First-principles data

Experimentally, BiPO4 (P21/m) at ambient pressure has a volume of 13.44 Å³/atom (diffraction). Calculations on bismuth orthophosphate [Cmcm] (at 12 gigapascals) with PET-OMAD-S (machine-learned potential) yield a volume per atom of 12.0 A^3/atom.
In the lab, VPbO3 (P4mm) at ambient pressure shows a volume of 13.53 Å³/atom (300 K, diffraction). Calculations on cubic VPbO₃ (at 12 gigapascals) with PET-OMat-S (machine-learned potential) yield a volume per atom of 11.5 A^3/atom.
Calculations on Cd₂Mg₂Te₃Se [C2] (-0.5% (001) biaxial strain) with DFT-PBEsol yield a volume per atom of 31.9 A^3/atom.
With PET-MAD-S 1.6 (machine-learned potential), we obtain for Pd₃CoGeSi₃ [Pm] (-1% (001) biaxial strain) a volume per atom of 14.1 A^3/atom.
Experiment gives KCoF3 (Pm-3m) a volume of 13.49 Å³/atom (diffraction). Calculations on perovskite KCoF3 [Pm-3m] with DFT-PBEsol yield a volume per atom of 13.1 A^3/atom.
Calculations on B₂NP [P6̄m2] with rev-vdW-DF2 yield a volume per atom of 12.3 A^3/atom.
Calculations on Ti₇HfSi₈ [Pm] (under uniaxial strain of +0.5% in the [010] direction) with MACE-MPA-0 (machine-learned potential) yield a volume per atom of 15.1 A^3/atom.
Calculations on ScLiBr₄ [Cmmm] with SevenNet-0+D3(BJ) (machine-learned potential) yield a volume per atom of 26.7 A^3/atom.
With DFT (LDA), we obtain for WMoN2 [Pmm2] (-1.5% uniaxial strain along [100]) a volume per atom of 9.8 A^3/atom.
With MACE-MPA-0 (machine-learned potential), we obtain for InGaAlAs3 [P3m1] (-1.5% biaxial strain in the (0001) plane) a volume per atom of 25.0 A^3/atom.
In the lab, W (Im-3m) shows a volume of 15.85 Å³/atom (298 K, diffraction). Calculations on wolfram [Fm3̄m] with DFT-PBEsol yield a volume per atom of 15.8 A^3/atom.
Calculations on Al₂YLaO₆ [Imm2] (+1% (001) biaxial strain) with MACE-MPA-0 (machine-learned potential) yield a volume per atom of 11.0 A^3/atom.